DFT results

Q: What does r2SCAN give for GaAlSTeSe in P1 (-1.5% biaxial strain in the (100) plane)?
A: The unit-cell parameter a is 6.910 Å, the lattice parameter b is 7.904 Å, the c is 10.35 Å, the density is 4.258 g/cc, the average nearest-neighbor distance is 2.332 Å and the shortest bond length from Ga to its first coordination sphere is 2.204 Å.

Task: estimate the r²SCAN+D3(BJ) result for Hf2ZrTaS8 in P3m1 (at 8 gigapascals).
Answer: unit-cell parameter a 3.470 Å, c 21.66 Å, density 6.510 g/cc, average nearest-neighbor distance 2.486 Å and mean Ta-site bond distance (CN = 6) 2.469 Å

Q: What does PBEsol give for CoCuO4 in I41md (at 12 gigapascals)?
A: The unit-cell parameter a is 5.947 Å, the c is 5.785 Å, the density is 6.054 g/cc, the average nearest-neighbor distance is 1.807 Å, the shortest bond length from Cu to its first coordination sphere is 1.827 Å and the first-shell Cu bond distance (max.) is 1.915 Å.

Q: What does r2SCAN give for Au3NbTe4 in P-42m?
A: The unit-cell parameter a is 6.140 Å, the c is 6.122 Å, the density is 8.593 g/cc and the average nearest-neighbor distance is 2.720 Å.

Q: What does PBEsol give for Sb2O3 in Pccn?
A: The unit-cell parameter a is 4.904 Å, the lattice parameter b is 12.26 Å, the c is 5.381 Å, the density is 5.984 g/cc, the average nearest-neighbor distance is 2.021 Å and the shortest bond length from Sb to its first coordination sphere is 2.010 Å.
Experimentally, it has a = 4.891, b = 12.43, c = 5.406 Å (beta, orthorhombic valentinite, 20 K, powder neutron diffraction, on the paper's own axes) and a density of 5.76 g/cm³ (valentinite, 298 K).

Q: What does r2SCAN give for SrMg2InGe in I4mm (at 1.5 gigapascals)?
A: The unit-cell parameter a is 4.524 Å, the c is 12.04 Å, the density is 4.363 g/cc, the average nearest-neighbor distance is 2.858 Å, the shortest bond length from Mg to its first coordination sphere is 2.748 Å and the first-shell Mg bond distance (max.) is 3.199 Å.

Q: What does PBEsol give for Na2BeGeP2 in P3m1?
A: The unit-cell parameter a is 3.639 Å, the c is 10.12 Å, the density is 2.712 g/cc and the average nearest-neighbor distance is 2.504 Å.

Q: What does r2SCAN give for Co2Ni3Pt5Cu6 in P1 (P1 order with 59% unlike pairs)?
A: The unit-cell parameter a is 4.547 Å, the lattice parameter b is 5.347 Å, the c is 9.178 Å, the density is 13.52 g/cc and the average nearest-neighbor distance is 2.536 Å.

Task: estimate the r2SCAN result for SrTiB4 in P6/mmm.
Answer: unit-cell parameter a 3.131 Å, c 7.720 Å, density 4.529 g/cc and average nearest-neighbor distance 2.091 Å

Q: What does HSE06 give for LiSb3O4Br2 in Amm2?
A: The unit-cell parameter a is 5.326 Å, the lattice parameter b is 5.336 Å, the c is 12.38 Å, the density is 5.626 g/cc, the average nearest-neighbor distance is 2.344 Å and the shortest bond length from Br to its first coordination sphere is 3.262 Å.

Task: estimate the PBEsol result for UBiTe in P4/nmm ((001) in-plane biaxial strain of +3%).
Answer: unit-cell parameter a 4.474 Å, c 8.798 Å, density 10.84 g/cc, average nearest-neighbor distance 3.126 Å, shortest bond length from Te to its first coordination sphere 3.107 Å and first-shell Te bond distance (max.) 3.229 Å
In the lab, unstrained UBiTe (ZrSiS type, P4/nmm) shows a = 4.434, c = 9.157 Å.

Q: What does r2SCAN give for PtAgIr6 in P4/mmm?
A: The unit-cell parameter a is 3.891 Å, the c is 7.738 Å, the density is 20.64 g/cc and the average nearest-neighbor distance is 2.725 Å.

Q: What does HSE06 give for NaLiCa2Cl6 in R3?
A: The unit-cell parameter a is 6.845 Å, the c is 18.63 Å, the density is 2.127 g/cc and the average nearest-neighbor distance is 2.666 Å.

Task: estimate the PBEsol result for ZnTiF6 in Fm-3m.
Answer: unit-cell parameter a 7.766 Å, density 3.223 g/cc and average nearest-neighbor distance 1.889 Å

Task: estimate the r2SCAN result for MgHg3S4 in R3m (+1.5% biaxial strain in the (11-20) plane).
Answer: unit-cell parameter a 4.184 Å, c 41.14 Å, density 6.118 g/cc, average nearest-neighbor distance 2.533 Å, shortest bond length from S to its first coordination sphere 2.465 Å and first-shell S bond distance (max.) 2.586 Å

Task: estimate the r2SCAN result for Co in Pm-3n.
Answer: unit-cell parameter a 4.439 Å, density 8.951 g/cc and average nearest-neighbor distance 2.285 Å
In experiments on Co (hexagonal, P63/mmc), the density is 8.8 g/cm³ (293 K).

Task: estimate the rev-vdW-DF2 result for Fe4STe3 in P4mm ((001) in-plane biaxial strain of +4.5%).
Answer: unit-cell parameter a 3.798 Å, c 11.70 Å, density 6.280 g/cc, average nearest-neighbor distance 2.415 Å, shortest bond length from Te to its first coordination sphere 2.490 Å and first-shell Te bond distance (max.) 2.585 Å

Task: estimate the r2SCAN result for Ti3NbAl8 in Cm.
Answer: unit-cell parameter a 7.819 Å, lattice parameter b 7.968 Å, c 6.381 Å, density 3.969 g/cc, average nearest-neighbor distance 2.714 Å and conventional unit cell angle β 107.8 deg

Task: estimate the PBEsol result for Mg2Sc2Co in I4/mmm (at 2 GPa).
Answer: unit-cell parameter a 3.105 Å, c 19.55 Å, density 3.479 g/cc, average nearest-neighbor distance 2.820 Å, shortest bond length from Sc to its first coordination sphere 2.656 Å and first-shell Sc bond distance (max.) 3.197 Å

Q: What does r2SCAN give for Pd2As in Cmc21 ((001) in-plane biaxial strain of -3.6%)?
A: The unit-cell parameter a is 3.281 Å, the lattice parameter b is 16.27 Å, the c is 6.871 Å, the density is 10.42 g/cc, the average nearest-neighbor distance is 2.545 Å and the shortest bond length from As to its first coordination sphere is 2.535 Å.
Measurements on Pd2As (Cmc21) find a = 3.245, b = 16.844, c = 6.576 Å (on the paper's own axes). Measurements on unstrained Pd2As (α) find a density of 10.54 g/cm³ (X-ray density).

Task: estimate the r2SCAN result for Sr2Zn3Ga4Si in P-4m2 ((001) in-plane biaxial strain of -0.8%).
Answer: unit-cell parameter a 4.285 Å, c 10.82 Å, density 5.669 g/cc, average nearest-neighbor distance 2.699 Å, shortest bond length from Ga to its first coordination sphere 2.528 Å and first-shell Ga bond distance (max.) 2.582 Å

Task: estimate the r2SCAN result for Ti3O in R32.
Answer: unit-cell parameter a 5.137 Å, c 28.62 Å, density 4.861 g/cc, average nearest-neighbor distance 2.070 Å, shortest bond length from O to its first coordination sphere 2.069 Å and first-shell O bond distance (max.) 2.075 Å

Q: What does r2SCAN give for mixed-valence perovskite CsAuBr3 ((001) in-plane biaxial strain of -0.8%)?
A: The unit-cell parameter a is 7.733 Å, the c is 11.51 Å, the density is 5.499 g/cc, the average nearest-neighbor distance is 2.758 Å, the shortest bond length from Au to its first coordination sphere is 2.449 Å and the first-shell Au bond distance (max.) is 2.490 Å.
As measured, unstrained CsAuBr3 (tetragonal distorted perovskite, I4/mmm) has a = 7.787 Å (single crystal, 298 K, single-crystal X-ray diffraction).

Q: What does HSE06 give for LiY2RuO6 in C2/m (at 5 gigapascals)?
A: The unit-cell parameter a is 9.408 Å, the lattice parameter b is 5.266 Å, the c is 5.342 Å, the density is 5.827 g/cc, the average nearest-neighbor distance is 1.979 Å and the shortest bond length from O to its first coordination sphere is 1.918 Å.